ZnHg3Mg2S6 (P3m1, No. 156), under an applied pressure of 1 GPa by GGA-PBEsol -> electron band mass 0.09 m0
CoBaO2 (Cmme, No. 67), -0.75% (010) biaxial strain by GGA-PBEsol -> mean atomic volume 14.0 A^3/atom; vs measured: unstrained CoBaO2 (P3121): volume 16.62 Å³/atom (diffraction)
Ga5NPAs3 (P1, No. 1), Cm configuration, 37% heteroatomic pairs by GFN1-xTB (tight binding) -> mean atomic volume 21.1 A^3/atom
CSe2 (Pnma) by GGA-PBEsol -> calculated direct gap Eg,dir 2.189 eV
Ba2ZnMoO6 (Fm-3m) by r²SCAN -> calculated E_gap 2.57 eV
ordered Zn0.5Cd0.5Se (R3m, No. 160) by GGA-PBEsol -> mean atomic volume 25.2 A^3/atom
GaB2NP2 (P3m1, No. 156) by GGA-PBEsol -> directional harmonic mean hole mass ⟨1/mh*⟩⁻¹ 0.373 m0, Hill-averaged shear modulus GH 131.8 GPa, E_VRH 313.1 GPa, second-order elastic constant C11 367.8 GPa, second-order elastic constant C12 70.69 GPa
Ni3Co3W2 (R32, No. 155), +0.75% (0001) biaxial strain by r²SCAN -> density of states within about 0.2 eV of the Fermi energy 0.670 states/eV per atom, energy relative to the unstrained structure 1.744 meV/atom, mean in-plane stress σ∥ (positive = tensile) 3.283 GPa
Sn4CuLiNbHf (Pmm2, No. 25) by PET-OMat-S (machine-learned potential) -> bulk modulus B0 89 GPa
SnCdAg2Te4 (I-42m, No. 121), +2% [001] uniaxial strain by r²SCAN -> energy at which optical absorption first reaches 10 per micrometre 1.184 eV, spectral reflectance at 589 nm 26.47 %, RI at 589 nm 2.911, optical extinction coefficient at a wavelength of 589 nm 0.735, RI at 193 nm 1.523, optical extinction coefficient at a wavelength of 193 nm 2.077
Ni2Mo (P63/mmc) by SCAN (remark: doubtful: it includes the strain energy of another functional's geometry) -> ΔEf 0.04 eV per atom
IrPTe (P21/c, No. 14) by mBEEF -> calculated direct gap Eg,dir 1.206 eV
Sn4Ni6Pd (P3m1, No. 156) by MACE-MPA-0 (machine-learned potential) -> second-order elastic constant C44 29.97 GPa, Hill-averaged Poisson ratio 0.406, longitudinal wave velocity of the polycrystalline aggregate 4.275 km s⁻¹, transverse elastic wave velocity in the polycrystal 1.702 km s⁻¹, θD^el 231.1 K
ordered Hf0.5Ti0.5O2 (P-421m, No. 113) by HSE -> calculated E_gap 3.94 eV; vs measured: Hf0.5Ti0.5O2 (orthorhombic, Pbcn): optical gap 3.42 eV (nanostructure, nanocrystalline sputtered film, allowed indirect transition, optical transmission)
Zn2Zr5C3 (R-3m, No. 166) by r²SCAN -> mean atomic volume 16.3 A^3/atom
AgCuSc2Te4 (Ima2, No. 46) by HSE -> mean atomic volume 26.0 A^3/atom
Rh5Ta (Cmmm, No. 65) by HSE -> density of states within about 0.2 eV of the Fermi energy 0.491 states/eV per atom
AgCa (Pm-3m, No. 221) by HSE12s+SOC -> second-order elastic constant C44 16.83 GPa, Hill-averaged Poisson ratio 0.300, longitudinal wave velocity of the polycrystalline aggregate 3.401 km s⁻¹, transverse elastic wave velocity in the polycrystal 1.818 km s⁻¹, θD^el 202.0 K
ordered Ba0.5Ca0.5O (P4/mmm, No. 123) by HISS -> mean atomic volume 17.8 A^3/atom
PbZnMg (P63/mmc, No. 194) by GGA-PBEsol -> ΔEf 0.06 eV per atom
ordered Ba0.25Sr0.75ZrO3 (P-42m, No. 111), +1% (001) biaxial strain by r²SCAN -> ε⊥ (normal to the (001) plane) -0.533 %
SrCuSe2 (Cmcm) by MACE-MPA-0 (machine-learned potential) -> bulk modulus B0 38 GPa
Ta2CaKO6 (Fm-3m, No. 225), lattice fixed to that of KBaTa2O6 by r²SCAN -> density of states within about 0.2 eV of the Fermi energy 0.173 states/eV per atom, Hill-averaged shear modulus GH 99.72 GPa, E_VRH 251.6 GPa, second-order elastic constant C11 371.1 GPa, second-order elastic constant C12 78.18 GPa, second-order elastic constant C44 76.76 GPa
HgCa2O3 (P-3m1, No. 164) by r²SCAN (remark: doubtful) -> directional harmonic mean hole mass ⟨1/mh*⟩⁻¹ 0.816 m0